DFT results

Compound	Symmetry	Case	lab value	Functional	Remark	Volume [Å³/atom]
Pb2HfRuO6	I4/m	(110)-plane biaxial strain: -2.4%	-	GGA-PBEsol	-	12
ordered Sn0.5Ge0.25Si0.25O2	Cmm2	ε_[001] = -1.5%, uniaxial	-	SevenNet-0 (machine-learned potential)	-	11
Tb2CrGa6Ge2	P4/mmm	-	-	GGA-PBE	-	19
CuGaSSe	P-6m2	-	-	PBE+D3(BJ)	-	21
A15 Ta3Au	-	(110)-plane biaxial strain: -3%	unstrained Ta3Au (Pm-3n): volume 17.78 Å³/atom (diffraction)	EAM (force field)	-	18
Ba3Sn2As4	P21/c	ε_[001] = +2.4%, uniaxial	unstrained Ba3Sn2As4 (P21/c): volume 32.65 Å³/atom (diffraction)	PET-MAD-S 1.6+D3(BJ) (machine-learned potential)	-	33
Zr2RuN3	P-3m1	-	-	WC	-	11
rock-salt silver monochloride	Fm-3m	(110)-plane biaxial strain: +3%	unstrained AgCl (Fm-3m): volume 21.33 Å³/atom (diffraction)	GFN1-xTB (tight binding)	-	22
Si2CGe	Pmn21	-	-	GGA-PBEsol	-	15
MgZn2O3	Imm2	(001)-plane biaxial strain: +2%	-	SevenNet-l3i5 (machine-learned potential)	-	12
orthorhombic perovskite scandium orthoaluminate	-	(001)-plane biaxial strain: +2.4%	unstrained ScAlO3 (Pnma): volume 9.30 Å³/atom (283 K, diffraction)	GGA-PBE	-	10
YTaO4	P2/c	-	volume 12.21 Å³/atom (diffraction)	LDA	-	12
TiTaRuCu	F-43m	pressurized to 2 GPa	-	MACE-MPA-0 (machine-learned potential)	-	15
cubic zirconium(III) nitride	-	-	volume 11.99 Å³/atom (diffraction)	GGA-PBEsol	-	12
MnB2 (manganese diboride)	P6/mmm	(11-20)-plane biaxial strain: -2.4%	unstrained MnB2 (P6/mmm): volume 7.93 Å³/atom (diffraction)	GGA-PBE	not the ground state	7
Ag2Au2PF	P4mm	pressurized to 10 GPa	-	r²SCAN	-	16